DFT results

With SevenNet-0 (machine-learned potential), we obtain for FeSi-type RuGe a volume per atom of 14.7 Å³/atom.
With DFT-PBEsol, we obtain for the (001) surface of CaZnF4 (I41/a) (8.2 Å film) an ionization energy of 8.26 eV.
Calculations on a (111)-oriented surface of fluorite-type AuIn2 (15.5 Å thick film) with DFT (LDA) yield a mean density of states in a window of roughly ±0.2 eV centred on EF of 0.399 states/eV per atom.
Calculations on an ultrathin sheet of Bi1 Sb1 Se1 Te2 (#12) (number of layers: 2) with HSE06@PBE yield an ionization energy of 5.00 eV.
With MACE-MPA-0 (machine-learned potential), we obtain for As1 In3 P1 Sb1 (#44) a volume per atom of 30.6 Å³/atom.
Calculations on a (100)-oriented surface of ordered In0.4Ga0.4Al0.2As (#44) (8.2 Å thick film) with DFT-PBEsol yield an EA of 4.06 eV.
With DFT-PBEsol, we obtain for Ag1 Al3 Cu2 O6 (#12) an electron band mass of 0.62 mₑ.
Calculations on the (0001) surface of corundum-type In2O3 (R-3c) (9.7 Å film) with DFT-PBE yield an ionization energy of 6.48 eV. As measured, In2O3 (Ia-3) has an ionisation energy of 8.15 eV.
With DFT-PBEsol, we obtain for a (11-20)-oriented surface of AgCrS2 (silver chromium disulfide) (#160) (3.5 Å thick film) a total magnetic moment per atom of 0.75 Bohr magnetons per atom.
With rigid-ion Morse (force field), we obtain for ordered Si0.5Ge0.5O2 (#4) a volume per atom of 17.6 Å³/atom.
With DFT-HSE06, we obtain for S1 Te1 W1 (#187) a computed gap between the highest occupied and lowest unoccupied levels of 0.000 eV.
With rev-vdW-DF2, we obtain for Ge1 Sb2 Se4 (#160) a volume per atom of 26.0 Å³/atom.
Calculations on an ultrathin sheet of Bi1 S3 Sb1 with DFT-r2SCAN yield an ionization energy of 6.11 eV.
Calculations on Cd substituting for Na in NaCrO2 (C2/m) (1 in 8) with SCAN yield a net magnetic moment of the simulation cell (spin only) of 1 Bohr magnetons and a maximum local spin moment of 2.944 Bohr magnetons.
Calculations on the neutral point defect V_Pd in In1 Pd1 (#123) ((001) biaxial strain ε = +1%, 32-atom cell, In-rich limit) with PET-OMAD-S (machine-learned potential) yield a formation energy E_f of -0.09 eV.
With HSE06@PBE, we obtain for a (010)-oriented surface of baddeleyite-type hafnium(IV) oxide (5.2 Å thick film) an ionization energy of 5.13 eV.
Calculations on a neutral As vacancy in Al2PAs (R3m) (under +4.5% of biaxial strain in the (0001) plane ({111} on the underlying cubic axes), 28-atom cell) with DFT-PBEsol yield a net magnetic moment of the simulation cell (spin only) of 1 Bohr magnetons and a maximum local spin moment of 0.056 Bohr magnetons.
Calculations on SnF2 (tin difluoride) (#92) with DFT-PBEsol yield an E_f of -2.26 eV/atom. In experiments on SnF2 (C2/c), the formation enthalpy is -672.1 kJ/mol (at 298 K, by solution calorimetry).
Calculations on Zn substituting for Ga (site 2 of 3) in TlGa3Ge4Te4 (P1) (1 in 6) with PBE+D3(BJ) yield a unit-cell parameter a of 4.108 Å, a unit cell dimension b of 7.125 Å, a unit-cell edge length c of 11.78 Å, a mean distance between the dopant and its 4 nearest neighbours of 2.593 Å and a ΔV_atom/V_atom of -1.302 %.
With SevenNet-0 (machine-learned potential), we obtain for Ag1 Co1 Sb2 (#164) an E_f of -0.07 eV/atom.
Calculations on a (111)-oriented surface of Cs2GeCl6 (caesium hexachlorogermanate) (#225) (5.9 Å thick film) with PW91 yield an EA of 4.09 eV.
Calculations on C1 Ge1 Si2 (#186) with DFT-PBE yield a crystallographic density Dx of 3.774 g/cm³, an avg. NN distance rNN of 2.050 Å, a unit-cell parameter a of 3.471 Å, a unit-cell edge length c of 11.88 Å, an average bond length from C to its 4 closest atoms of 2.034 Å and an average bond length from Ge to its 4 closest atoms of 2.313 Å.
Calculations on the point defect Br_Se in ordered MoSSe0.5Te0.5 (#156) (1 out of 4) with r²SCAN+D3(BJ) yield a ΔE_sub of 1.14 eV.
With DFT-PBE, we obtain for Al1 N4 Sc2 Y1 (#12) a unit-cell parameter a of 10.61 Å, a unit cell dimension b of 3.198 Å, a unit-cell edge length c of 5.589 Å, a crystallographic density Dx of 4.647 g/cm³, an avg. NN distance rNN of 2.206 Å and an average bond length from Al to its 6 closest atoms of 2.209 Å.